Computed values

* ordered Ta₀.₅Nb₀.₅ (space group Fd-3m): MACE-MPA-0 (machine-learned potential) volume per atom 18.3 Å^3/atom
* MnAl2 (space group P4/mmm): HSE03 net magnetization 1.00 μB per atom
* ordered In₀.₈Al₀.₂P (space group Imm2): HSE06 calculated energy band gap 1.79 eV; vs lab value: In0.8Al0.2P (P63mc): band gap 1.8 eV (nanostructure, 300 K, broad cathodoluminescence peak assigned to the shell)
* digallium tritelluride (Ga₂Te₃) (space group I4₁md), biaxially strained by -1.5% in the (001) plane: LDA volume per atom 32.2 Å^3/atom
* ordered Ga₀.₆Al₀.₄Bi (space group C2): PET-OMat-S (machine-learned potential) G_VRH 20.52 GPa, Hill-averaged Young's modulus 51.65 GPa, highest phonon frequency at q = 0 for the cell used in the calculation 260.3 cm⁻¹, Hill-averaged Poisson ratio 0.259, longitudinal wave speed c_L in a polycrystal 3.132 km/s, transverse wave speed c_T in a polycrystalline solid 1.787 km/s
* SrCaMg4Si2Sn2 (space group Amm2), on the lattice of SrCaMg4Ga2Sn2: HSE12 calculated energy band gap 0.00 eV
* CsCl-type RhMn: r²SCAN density of states N(E) averaged over approximately E_F ± 0.2 eV 0.816 states/eV per atom, Fermi-surface average of v_F 4.077 10⁵ m/s, electron spin polarization in an energy window around E_F 68.17 %, maximum site-projected spin moment 3.763 Bohr magnetons; vs lab value: RhMn (tetragonal CuAu (L1_0) type, P4/mmm): ordered moment 2.3 μB (for Mn, 77 K, neutron diffraction)
* alpha-rhombohedral boron, ε_[11-20] = -1.5%, uniaxial: PBEsol calculated smallest direct gap 1.562 eV; vs lab value: B (amorphous): smallest direct gap 2.08 eV (298 K, onset of direct absorption, tentative assignment, 0.37 um film, optical absorption)
* Sc3TiBi2P2 (space group P3m1): PBEsol density of states N(E) averaged over approximately E_F ± 0.2 eV 0.775 states/eV per atom, G_VRH 31.01 GPa, Hill-averaged Young's modulus 83.23 GPa, C11 107.7 GPa, C12 80.25 GPa, C13 69.76 GPa
* FePtNi10 (space group C2/m): r²SCAN min. Pt–1NN distance 2.511 Å, largest Pt–ligand distance in the first coordination shell 2.540 Å
* intermetallic MgMn₄Sn (space group F-43m): MACE-MPA-0 (machine-learned potential) volume per atom 14.4 Å^3/atom
* HgAlPSe (space group R3m): PET-OMat-S (machine-learned potential) (remark: without LO-TO splitting) ω_max(Γ) 391 cm⁻¹